When TlPbI3 (Cmcm) is measured, the volume is 40.81 Å³/atom (diffraction). At the revPBE level, TlPbI3 (Cmcm) shows a V/N of 47.3 Å³ per atom.
According to PBE0, YNiC2 (Amm2) has a V/N of 12.0 Å³ per atom.
Measurements on Pd2Si (P-62m) find a volume of 13.94 Å³/atom (diffraction). At the rev-vdW-DF2 level, Pd2Si (P-62m) shows a V/N of 14.2 Å³ per atom.
In the lab, In6S7 (P21/m) shows a volume of 22.86 Å³/atom (diffraction). At the LAK level, In6S7 (P21/m) shows a V/N of 24.9 Å³ per atom.
Experimentally, LaScO3 (Pnma) has a volume of 13.31 Å³/atom (diffraction). At the r²SCAN+rVV10 level, perovskite LaScO3 shows a V/N of 13.2 Å³ per atom.
As measured, CoTa2O6 (P42/mnm) has a volume of 11.43 Å³/atom (diffraction). At the r²SCAN+rVV10 level, trirutile CoTa2O6 shows a V/N of 11.3 Å³ per atom.
In the lab, SnO (P4/nmm) shows a volume of 17.48 Å³/atom (diffraction). According to LAK, α-SnO (P4/nmm) has a V/N of 20.7 Å³ per atom.
In the lab, VOCl (Pmmn) shows a volume of 16.44 Å³/atom (diffraction). At the DFT (PBE) level, VOCl (Pmmn) shows a V/N of 18.6 Å³ per atom.
When CoCl2 (R-3m) is measured, the volume is 21.09 Å³/atom (diffraction). At the r²SCAN+D4 level, CdCl2-type CoCl2 shows a V/N of 20.8 Å³ per atom.
In the lab, BaHgS2 (Pmc21) shows a volume of 27.86 Å³/atom (296 K, diffraction). At the r²SCAN0 level, BaHgS2 (Pmc21) shows a V/N of 28.3 Å³ per atom.
As measured, As2Te3 (C2/m) has a volume of 28.47 Å³/atom (diffraction). At the vdW-DF3-opt2 level, alpha-As2Te3 (C2/m) shows a V/N of 28.5 Å³ per atom.
When Li2ZrF6 (P-31m) is measured, the volume is 11.12 Å³/atom (diffraction). At the LAK level, trigonal Li2ZrF6 shows a V/N of 10.9 Å³ per atom.
According to PET-OMATPES (a learned potential that was trained on r²SCAN), at its own relaxed structure and not DFT's, HfAu (P4/nmm) has a V/N of 19.2 Å³ per atom.
According to vdW-DF2, LuNi (Pnma) has a V/N of 20.0 Å³ per atom.
Measurements on Li2BeF4 (R-3) find a volume of 10.82 Å³/atom (diffraction). At the r²SCAN+rVV10 level, phenakite-type Li2BeF4 shows a V/N of 10.6 Å³ per atom.
At the RPBE level, filled skutterudite CeFe4P12 (Im-3) shows a V/N of 14.1 Å³ per atom.
In the lab, LiH (Fm-3m) shows a volume of 8.45 Å³/atom (diffraction). At the BLYP level, NaCl-type LiH shows a V/N of 8.2 Å³ per atom.
Measurements on Cd4As2Br3 (Pa-3) find a volume of 27.95 Å³/atom (150 K, diffraction). According to LAK, Cd4As2Br3 (Pa-3) has a V/N of 30.5 Å³ per atom.
As measured, VBO3 (R-3c) has a volume of 8.64 Å³/atom (diffraction). According to revTPSS, calcite-type VBO3 (R-3c) has a V/N of 9.0 Å³ per atom.
When Li2WO3(TeO3) (P21/c) is measured, the volume is 12.21 Å³/atom (293 K, diffraction). At the r²SCANh level, Li2WO3(TeO3) (P21/c) shows a V/N of 12.1 Å³ per atom.
According to revPBE, alpha-YAl3 has a V/N of 20.1 Å³ per atom.
As measured, CuCrO2 (R-3m) has a volume of 10.91 Å³/atom (diffraction). At the vdW-DF-cx level, mcconnellite (CuCrO2) shows a V/N of 10.6 Å³ per atom.
As measured, AgCl (Fm-3m) has a volume of 21.33 Å³/atom (diffraction). At the revTPSS level, B1 AgCl shows a V/N of 21.1 Å³ per atom.
According to PBE0, Sc3CrO6 (R-3) has a V/N of 11.3 Å³ per atom.
In the lab, Tl2BiP2S7 (C2/c) shows a volume of 25.30 Å³/atom (175 K, diffraction). According to r²SCAN0, Tl2BiP2S7 (C2/c) has a V/N of 26.7 Å³ per atom.
As measured, Ba3Er2P4S16 (Pbcn) has a volume of 24.56 Å³/atom (293 K, diffraction). At the r2SCAN meta-GGA level, Ba3Er2P4S16 (Pbcn) shows a V/N of 25.2 Å³ per atom.
When CeCoIn5 (P4/mmm) is measured, the volume is 22.80 Å³/atom (diffraction). According to rVV10, CeCoIn5 (P4/mmm) has a V/N of 23.8 Å³ per atom.
In experiments on P4O10 (R3c), the volume is 14.59 Å³/atom (diffraction). According to HSE06 hybrid DFT, H-form P4O10 has a V/N of 18.3 Å³ per atom.
Measurements on ZrNiSn (F-43m) find a volume of 19.04 Å³/atom (diffraction). According to MS2, ZrNiSn half-Heusler has a V/N of 18.8 Å³ per atom.
At the r²SCAN+D4 level, Heusler Ni2NbAl shows a V/N of 13.1 Å³ per atom.
Experiment gives KAsSe2 (P1) a volume of 30.79 Å³/atom (diffraction). At the optB86b-vdW level, KAsSe2 (Cc) shows a V/N of 30.3 Å³ per atom.
According to r2SCAN meta-GGA, PtCu3 (Pm-3m) has a V/N of 12.6 Å³ per atom.